Simulation summary

CdPbSe2 (P4mm) / r2SCAN+rVV10 / ΔHf: -0.42 eV per atom
3C-silicon carbide (No. 216), -1% [001] uniaxial strain / PBEsol (remark: without LO-TO splitting) / top zone-centre optical mode: 808 cm-1 [measured: unstrained SiC (3C (zinc blende), F-43m): highest zone-centre phonon = 797.5 cm⁻¹ (292 K, FTIR reflectance)]
Hf2Li2O5 (No. 123) / LDA / ΔHf: -3.15 eV per atom
rock-salt ScN (Fm-3m) / PBEsol / isotropic shear modulus μ (Hill approximation): 165.6 GPa / Young's modulus (Voigt–Reuss–Hill average): 394.7 GPa / stiffness matrix element C11: 426.7 GPa / stiffness matrix element C12: 106.4 GPa / stiffness matrix element C44: 169.4 GPa / ν_VRH: 0.191
rocksalt zirconium nitride (No. 225), +2.25% [001] uniaxial strain / rev-vdW-DF2 / mean atomic volume: 12.3 Å3/atom [measured: unstrained ZrN (Fm-3m): volume = 11.99 Å³/atom (diffraction)]
AlAs3Ga3Sb (No. 6) / MS2 (remark: doubtful: it includes the strain energy of another functional's geometry) / ΔHf: -0.33 eV per atom
NiAuCuAl (F-43m) / PW91 / density of states within about 0.2 eV of the Fermi energy: 0.442 states/eV per atom / avg. Fermi velocity vF: 7.817 10⁵ m/s
Ni3Sb2Sn2 (No. 8), ε_biax = -2.4% in the (001) plane / PBEsol / lattice constant a: 11.83 Å / unit-cell edge length b: 3.934 Å / c-axis length: 5.371 Å / ρ: 8.979 g/cm^3 / average nearest-neighbour interatomic distance: 2.534 Å / minimum first-shell coordination distance d_min of Ni: 2.465 Å
α-GeTe (R3m), -2.4% biaxial strain in the (10-10) plane, other dimensions held / PBE / direction-averaged in-plane stress σip (positive for tension): -2.196 GPa
spinel ZnIn2O4 (Fd-3m), -1.2% uniaxial strain along [001] / PBE / mean atomic volume: 13.2 Å3/atom
zincblende aluminum phosphide / WC / isotropic shear modulus μ (Hill approximation): 45.73 GPa / Young's modulus (Voigt–Reuss–Hill average): 116.8 GPa / energy difference ΔE with respect to the wurtzite phase: -3.57 meV atom⁻¹ / ν_VRH: 0.277 / Vickers hardness (empirical model): 6.905 GPa [measured: microindentation hardness = 5.5 GPa]
ScLaBiFeO6 (R3) / r2SCAN+rVV10 (remark: not the ground state) / largest on-site spin moment: 3.856 Bohr magnetons
zirconia (No. 137), P = 2.5 GPa / PBEsol / minimum optical phonon frequency ω_min at the Γ point (imaginary modes negative): 134.4 cm-1
Cl6CsKSn (No. 216) / rev-vdW-DF2 / effective mass of electrons: 0.46 m0
Ca2O6TiZr (No. 87) / HSE06 / calculated band gap: 4.52 eV
HfSe8SiZr2 (No. 160), P = 4 GPa / PBEsol / density of states within about 0.4 eV of the Fermi energy: 0.423 states/eV per atom